Simulation summary

GGA-PBEsol gives gamma′-Ni3Al (space group Pm-3m) a near-Fermi-level density of states (DOS, window half-width ≈ 0.2 eV) of 0.904 states/eV per atom, a ⟨vF⟩ of 2.378 10⁵ m/s, a spin polarisation near the Fermi level of -39.00 %, a maximum spin magnetic moment on a single atom of 0.239 Bohr magnetons, a Drude plasma energy ħω_p averaged over directions of 4.389 eV and a ρ × λ (directional average) of 9.525 10⁻¹⁶ Ω m². In the lab, Ni3Al (Pm-3m) shows an ordered moment of 0.075 μB (cubic Cu3Au type (L1_2), for Ni, magnetisation). PBE+D3(BJ) gives monoclinic BiSb3Te6 (space group Cm) (+1% (001) biaxial strain) (remark: doubtful: the k-mesh, or the interpolation on it, may be too coarse) a near-Fermi-level density of states (DOS, window half-width ≈ 0.2 eV) of 0.057 states/eV per atom. GGA-PBE predicts that CoNi2Cu4 (space group Imm2) (+1.5% uniaxial strain along [010]) has a near-Fermi-level density of states (DOS, window half-width ≈ 0.2 eV) of 1.035 states/eV per atom, a spin polarisation near the Fermi level of -58.87 %, a maximum spin magnetic moment on a single atom of 1.630 Bohr magnetons, a strain energy Es of 0.860 meV/atom and an axial stress under uniaxial loading (tensile positive) of 1.684 GPa. RPBE predicts that tetragonal PdNiGeSi (space group P4mm) (+0.8% (100) biaxial strain) has a near-Fermi-level density of states (DOS, window half-width ≈ 0.2 eV) of 0.302 states/eV per atom.